{"compound": "Ba2SrMoO6", "space_group": "Fm-3m", "method": "r²SCAN", "average volume per atom [Å³/atom]": 16}
{"compound": "Hf3SiO8", "space_group": "P-43m", "method": "PET-OMAD-S (machine-learned potential)", "average volume per atom [Å³/atom]": 10}
{"compound": "CuAlBr4 (copper(I) tetrabromoaluminate)", "space_group": "I-4", "method": "mBEEF", "average volume per atom [Å³/atom]": 31, "measured": "CuAlBr4 (P-42c): volume 29.04 Å³/atom (293 K, diffraction)"}
{"compound": "Cs4Cu2AuAg", "space_group": "Pmm2", "method": "AM05", "remark": "doubtful: it relaxed to a cell whose proportions differ from the given one's by over 8%", "average volume per atom [Å³/atom]": 38}
{"compound": "Ra2Be4AsP3", "space_group": "Amm2", "method": "r²SCAN", "average volume per atom [Å³/atom]": 19}
{"compound": "LaNiCuGa", "space_group": "R3m", "method": "HSE06", "average volume per atom [Å³/atom]": 19}
{"compound": "Zn4GaGe", "space_group": "Pmmm", "method": "PET-OMat-S (machine-learned potential)", "remark": "doubtful: it relaxed to a cell whose proportions differ from the given one's by over 8%", "average volume per atom [Å³/atom]": 17}
{"compound": "In2Al3P4Sb", "space_group": "R3m", "system": "+2% isotropic strain within the (11-20) plane", "method": "r²SCAN", "average volume per atom [Å³/atom]": 25}
{"compound": "Sr3PBr3", "space_group": "Pm-3m", "method": "r²SCAN", "average volume per atom [Å³/atom]": 34}
{"compound": "NaCl-type magnesium selenide", "system": "-2% uniaxial strain parallel to [111]", "method": "r²SCAN", "average volume per atom [Å³/atom]": 20}
{"compound": "CaLaCd2", "space_group": "Fm-3m", "method": "r²SCAN+rVV10", "average volume per atom [Å³/atom]": 29}
{"compound": "Ga3BP4", "space_group": "R3m", "system": "at 10 gigapascals", "method": "MACE-MPA-0 (machine-learned potential)", "average volume per atom [Å³/atom]": 17}